First-principles data

We ran SCAN+rVV10 on Rb₂AgLuF₆ (space group No. 225) and found that its calculated direct gap Eg,dir is 3.285 eV.

When ZnHgSSe (space group P3m1) (-3% biaxial strain in the (10-10) plane) is calculated with M11, the calculated direct gap Eg,dir is 5.573 eV.

When CsAgS₃ (space group No. 15) (ε_biax = -1% in the (001) plane) is calculated with LAK, the calculated direct gap Eg,dir is 2.126 eV.

When TiPtS₂Se₂ (space group No. 164) (cell parameters taken from TiSnS₂Se₂) is calculated with rVV10 (remark: doubtful: the gap is so narrow that the bands may be crossed or inverted), the calculated direct gap Eg,dir is 0.124 eV.

When C2H6N10O2 (space group P-1) (-2% biaxial strain in the (001) plane) is calculated with HSE06+D3, the calculated direct gap Eg,dir is 4.681 eV, the E(ε) − E(0) is 2.098 meV atom⁻¹ and the mean in-plane stress (negative in compression) is -1.363 GPa.

We ran HSE06 on ordered YTa₀.₅Nb₀.₅O₄ (space group No. 2) and found that its calculated direct gap Eg,dir is 5.397 eV.

When ZnGaNO (space group No. 29) (-1.5% strain applied along the [100] axis) is calculated with HSE06, the calculated direct gap Eg,dir is 2.660 eV.

We ran GW (G₀W₀@PBE) on 1T-SnSe2 (space group P-3m1) and found that its calculated direct gap Eg,dir is 1.773 eV. In experiments on SnSe2 (P-3m1), the smallest direct gap is 1.97 eV (CdI2 type, single crystal, 77 K, allowed direct transitions, optical absorption edge).

We ran HISS+SOC on AlGa₄NP₄ (space group No. 160) (cell parameters taken from AlGa₄NAs₄) and found that its calculated direct gap Eg,dir is 1.034 eV.

We ran HISS on La₂WO₆ (space group No. 31) (ε_biax = -2.25% in the (001) plane) and found that its calculated direct gap Eg,dir is 5.094 eV.

We ran HSE06 on Cs₃YF₆ (space group No. 225) and found that its calculated direct gap Eg,dir is 7.910 eV.

We ran LC-ωPBE+SOC on Pb₄CdSe₂Te₃ (space group No. 107) and found that its calculated direct gap Eg,dir is 2.840 eV.

When CH₈AsN₃O₄ (space group No. 14) (at 8 GPa) is calculated with r2SCAN+D3(BJ), the calculated direct gap Eg,dir is 4.617 eV.

We ran HSE06 on HP-clinoenstatite magnesium metasilicate and found that its calculated direct gap Eg,dir is 6.806 eV. In the lab, MgSiO3 (enstatite, Pbca) shows a band gap of 8.8 eV (300 K, normal-incidence specular reflectance).

We ran HSE06 on Be₃CdHg₃S₇ (space group No. 160) (+1% strain applied along the [0001] axis) and found that its calculated direct gap Eg,dir is 1.111 eV.

We ran SCAN0 on KHgN₃O₆ (space group No. 146) and found that its calculated direct gap Eg,dir is 4.972 eV.

We ran r²SCAN on VPO5 (space group P42/mbc) (-1% uniaxial strain along [001]) and found that its calculated direct gap Eg,dir is 2.124 eV.

When C₁₆H₁₀ZnN₄O₂ (space group No. 2) (at 2 GPa) is calculated with PBEsol+D3(BJ), the calculated direct gap Eg,dir is 2.353 eV.

We ran GW (G₀W₀@r2SCAN) on Li₈TeSe₃O₁₆ (space group No. 3) and found that its calculated direct gap Eg,dir is 5.309 eV and its median of the optical transition energies is 12.83 eV.

We ran r2SCAN+rVV10 on HfSn2Se6 (space group R-3) (+2% biaxial strain in the (0001) plane) and found that its calculated direct gap Eg,dir is 0.688 eV.

When RbNbCl₆ (space group No. 12) is calculated with HSE06, the calculated direct gap Eg,dir is 3.453 eV and the hole effective mass mh* harmonically averaged over directions is 2.027 m_0.

We ran HSE06 on TaVO5 (space group Pmc21) (+3% biaxial strain in the (001) plane) and found that its calculated direct gap Eg,dir is 2.965 eV.

When Na₃Mn₂BiO₆ (space group No. 12) (at 15 GPa) is calculated with PBEsol+U, the calculated direct gap Eg,dir is 1.220 eV.

We ran LAK on zinc diphosphide (space group No. 33) (at 20 GPa) and found that its calculated direct gap Eg,dir is 2.189 eV. In the lab, ZnP2 (P43212) at ambient pressure shows a smallest direct gap of 2.46 eV (at an unstated temperature).

When calcium tellurite (space group No. 14) (cell parameters taken from SrTeO₃) is calculated with HSE06, the calculated direct gap Eg,dir is 5.211 eV.

When InAl₅As₅Sb (space group No. 8) is calculated with B1WC, the calculated direct gap Eg,dir is 1.733 eV.

When Ca₂AsH (space group No. 129) (cell parameters taken from Ca₂SbH) is calculated with LMBJ, the calculated direct gap Eg,dir is 2.060 eV.

When CuAu-ordered GaP₀.₅As₀.₅ (ε_biax = -2% in the (001) plane) is calculated with GW (G₀W₀@PBE), the calculated direct gap Eg,dir is 1.783 eV. Experiment gives GaP0.5As0.5 (alloy, F-43m) a smallest direct gap of 2.04 eV (polycrystal, 1e+17 carriers per cm³, 300 K, electroreflectance).

When LiHg₂TlSe₄ (space group No. 121) (cell parameters taken from LiHg₂TlS₄) is calculated with PBEsol, the calculated direct gap Eg,dir is 0.186 eV.

When Pb3CdTe4 (space group R-3m) is calculated with r²SCAN, the calculated direct gap Eg,dir is 1.114 eV.

When tin(IV) sulfide (space group No. 166) is calculated with HSE06+D3, the calculated direct gap Eg,dir is 2.416 eV. Experimentally, SnS2 (CdI2 type (C6), P-3m1) has a smallest direct gap of 2.88 eV (direct transition, optical absorption).

When KO3Br (space group P21/m) is calculated with HSE06, the calculated direct gap Eg,dir is 5.766 eV.